With DD-r²SCANH, we obtain for N<sub>O</sub> (site 1 of 7) in Y<sub>3</sub>TaO<sub>7</sub> (space group P-1) (sublattice concentration 1/28) a calculated widest gap near the Fermi level of 3.793 eV, a calculated gap between filled and empty levels of 3.793 eV, a net spin moment of the cell of 1 μB and a largest spin moment on one atom of 0.733 μB.
Calculations on TiCr<sub>2</sub> (space group Fd-3m) with WC yield a density of states within about 0.4 eV of the Fermi level of 0.677 states/eV per atom.
Calculations on LaPdAgSn<sub>2</sub> (100) (space group P4/nmm) (9.1 Å thick film) with r²SCAN+SOC (remark: doubtful: it includes the strain energy of another functional's geometry) yield a surface energy of 1.03 J/m².
With HISS+SOC, we obtain for the (11-20) surface of La2ZnPtO6 (space group R-3) (5.7 Å film) an ionization energy of 7.00 eV.
With r²SCAN, we obtain for a neutral Li interstitial in Na2Li2ZrO4 (space group C2/m) (27-atom cell) (remark: doubtful: two programs disagree under PBEsol) a net spin moment of the cell of 1 μB.
Calculations on the (100) surface of HfZrSn (space group P4/nmm) (8.2 Å film) with N12 yield a work function of 3.63 eV.
Calculations on neutral Ga<sub>V</sub> (site 1 of 2) in HfV<sub>6</sub>Ga<sub>6</sub> (space group Immm) (26-atom host supercell, chemical potentials taken from the elemental phases) with MACE-MPA-0 (machine-learned potential) yield a formation energy of 0.17 eV.
Calculations on neutral V<sub>Zr</sub> in Zr<sub>2</sub>AuC (space group P6<sub>3</sub>/mmc) (calculated in a cell of 32 atoms) with PBEsol yield a density of states within about 0.4 eV of the Fermi level of 0.672 states/eV per atom.
Calculations on rock-salt potassium bromide with GW (G0W0@r²SCAN) yield an onset of strong absorption (10 per μm) of 7.472 eV, a reflectance at 589 nm of 4.713 %, a refractive index at 589 nm of 1.555, an extinction coefficient at 589 nm of 0.000, a refractive index at 193 nm of 1.774 and an extinction coefficient at 193 nm of 0.000. When it is measured, the refractive index is 1.539 (at 1701.2 nm, 295.15 K).
Calculations on W<sub>Nb</sub> in NbNi<sub>5</sub> (space group F-43m) (sublattice concentration 1/4) with r²SCAN yield a lattice constant a of 6.512 Å, a mean distance from the doped site to its 16 nearest neighbours of 2.708 Å and a change in volume per atom of -0.785 %.
Calculations on RbGaSbH (11-20) (space group P3m1) (10.9 Å thick film) with r²SCAN+D4 (remark: doubtful: it includes the strain energy of another functional's geometry) yield a surface energy of 0.45 J/m².
Calculations on a 2D sheet of ZrS<sub>2</sub>I<sub>2</sub> (space group P-1) (1L) with HSE06+D3 yield a mean distance to the nearest neighbour of 2.511 Å, a height between the outermost atoms of 3.953 Å, a lattice constant a of 7.299 Å and a lattice constant b of 12.37 Å.
With HSE12s, we obtain for TaNbNi (110) (space group Fmmm) (4.2 Å thick film) (remark: doubtful: it includes the strain energy of another functional's geometry) a surface energy of 2.62 J/m².
With HSE06, we obtain for neutral Cu<sub>Ti</sub> in TiNi<sub>2</sub>CuAl<sub>2</sub> (space group Amm2) (calculated in a cell of 24 atoms) a density of states within about 0.4 eV of the Fermi level of 0.406 states/eV per atom.
Calculations on Ge<sub>Sb</sub> in YGa<sub>2</sub>Sb (space group P4/mmm) (sublattice concentration 1/8) with PBEsol yield a substitution energy of 0.08 eV.
With MS-B86bl, we obtain for O substituting for N in Sr4CaB3N6 (space group Im-3m) (1 in 12) a density of states within about 0.4 eV of the Fermi level of 0.129 states/eV per atom.
Calculations on the (110) surface of Ta4Rh5In (space group P4/mmm) (8.1 Å film) with r²SCAN yield a work function of 4.51 eV.
Calculations on the (010) face of GaO (gallium monoxide) (space group Immm) (9.9 Å thick film) with HSE06 yield a surface energy of 0.50 J/m².
Calculations on Ni<sub>Co</sub> in YCoGa<sub>5</sub> (space group P4/mmm) (sublattice concentration 1/4) with r²SCAN yield a lattice constant a of 4.195 Å, a lattice constant c of 6.751 Å, a mean distance from the doped site to its 8 nearest neighbours of 2.471 Å and a change in volume per atom of 0.428 %.
Calculations on Ag substituting for Cu (10-fold site) in YHfCu4 (space group P4/mmm) (12.5% Ag) with r²SCAN yield a density of states within about 0.4 eV of the Fermi level of 0.364 states/eV per atom.
With r²SCAN, we obtain for Ga<sub>4</sub>Al<sub>3</sub>AsSb<sub>6</sub> (space group Cm) a lattice constant a of 7.467 Å, a lattice constant b of 4.307 Å and a lattice constant c of 24.73 Å.
Calculations on Rb<sub>2</sub>TaCl<sub>6</sub> (space group Fm-3m) with PBEsol yield a density of states within about 0.2 eV of the Fermi level of 0.984 states/eV per atom, a shear modulus (Hill average) of 7.59 GPa, a Young's modulus (Hill average) of 19.27 GPa, an elastic constant C11 of 21.34 GPa, an elastic constant C12 of 10.30 GPa and an elastic constant C44 of 9.39 GPa.
Calculations on the (11-20) surface of Cd5S2Se3 (space group R3m) (4.2 Å film) with r²SCAN yield an ionization energy of 6.07 eV.
With PBEsol, we obtain for H<sub>O</sub> (5-fold site) in Ca<sub>5</sub>Ir<sub>3</sub>O<sub>12</sub> (space group P-62m) (sublattice concentration 1/24) a substitution energy of 2.38 eV.
Calculations on Sn<sub>Mg</sub> in MgTi<sub>3</sub>C (space group Pm-3m) (sublattice concentration 1/8) with SG4 (remark: doubtful: it includes the strain energy of another functional's geometry) yield a substitution energy of -2.17 eV.
With r²SCAN, we obtain for Ir substituting for Si in orthorhombic MgSiN2 (space group Pna21) (1 in 8) (remark: doubtful) a calculated widest gap near the Fermi level of 1.208 eV. Experimentally, undoped MgSiN2 (wurtzite-type superstructure, orthorhombic, Pna21) has a band gap of 5.6 eV (powder, X-ray absorption and emission spectroscopy).
With SG4, we obtain for a slab cut parallel to the (100) plane of Ti<sub>2</sub>WB<sub>2</sub> (thickness: approx. 9 Å, indexing: ordered cell, substitution: Zr for outermost Ti) a density of states within about 0.2 eV of the Fermi level of 0.620 states/eV per atom.
With AM05, we obtain for neutral V<sub>La</sub> (7-fold site) in La<sub>3</sub>Zn<sub>2</sub>Sn<sub>2</sub> (space group Immm) (calculated in a cell of 35 atoms) a density of states within about 0.4 eV of the Fermi level of 0.849 states/eV per atom.
With PBEsol, we obtain for La<sub>2</sub>C<sub>2</sub>O (space group C2/c) a bulk modulus of 76 GPa.
Calculations on Mg<sub>3</sub>NiIn<sub>3</sub>Ge<sub>2</sub> (10-10) (space group P-62m) (6.3 Å thick film) with r²SCAN+rVV10 yield a density of states within about 0.2 eV of the Fermi level of 0.447 states/eV per atom.
With HSE06, we obtain for O<sub>S</sub> (site 2 of 3) in β-lanthanum disulfide (sublattice concentration 1/32) a calculated widest gap near the Fermi level of 1.286 eV and a calculated gap between filled and empty levels of 1.286 eV.
Calculations on the (010) surface of CaWO4 (space group P2/c) (5.8 Å film) with HSE12+SOC yield a calculated band gap of 6.54 eV.